First-principles data

Crystal & Symmetry & Case & Method & Result & experiment \\
\hline
dipotassium monoxide & Pnma & - & r2SCAN & density 2.64 g/cm³; energy above competing phases 28 meV/atom; cohesive energy 2.65 eV/atom & K2O (Fm-3m): cohesive energy = 2.72 eV per atom (heats of formation); K2O (cubic, Fm-3m): density = 2.32 g/cm³ (298 K) \\
CsTaB$_{6}$O$_{12}$ & R$\bar{3}$c & gap: G0W0 & the Bethe-Salpeter equation (on r2SCAN's bands, from G0W0's gap) & computed photon energy of the first bright exciton (counted from G0W0's gap) 5.81 eV & - \\
NbHSeS & P63mc & - & r2SCAN & mean electron mass 0.70 m_e & - \\
NiAs-type platinum monobismuthide & - & - & r2SCAN, from the optical spectrum & plasma energy of the free electrons 7.25 eV & - \\
potassium bromate & R3m & - & HSE06, of the electrons alone, at long wavelengths & birefringence 0.122; refractive index 1.575 & refractive index = 1.678 (powder, at 589 nm, in the basal plane, grain immersion) \\
Sb$_{2}$SiO$_{5}$ & C2/c & - & a learned potential, which relaxed it where DFT didn't & volume, as a learned potential alone relaxes it 13.62 Å³ per atom; formation energy, as a learned potential alone relaxes it -2.087 eV per atom; energy above rivals, as a learned potential alone relaxes it 38 meV per atom & - \\
double perovskite NaCa$_{2}$IO$_{6}$ & - & - & DD-r2SCANH with spin-orbit coupling & excess of the least direct gap over the band gap by DD-r2SCANH 0.14 eV & - \\
(HF)2(ClF3) & Cm & - & HSE06 & computed least direct gap 4.99 eV & - \\
cubic K2TeCl6 & Fm-3m & - & r2SCAN+rVV10 & energy of formation -1.51 eV/atom & - \\
LiI$_{3}$ & P4$_{2}$/m & - & r2SCAN & hole mass in the heaviest direction 2.41 mₑ; density-of-states mass of the holes 1.80 mₑ; holes' distance to the next band at their edge 0.61 eV; holes' least distance to the next band, among the states near their edge 0.33 eV; limited density-of-states mass of the electrons 2.98 mₑ & - \\
Y$_{4}$Rh$_{9}$Ge$_{5}$ & R$\bar{3}$m & - & PBEsol, at 300 K with vibrations & volume at 300 K with vibrations by PBEsol 16.84 Å³ per atom & - \\
Hg$_{2}$HfCl$_{6}$ & C2/m & - & r2SCAN+rVV10 & density 4.98 g/cm³; cohesive energy 3.28 eV/atom & - \\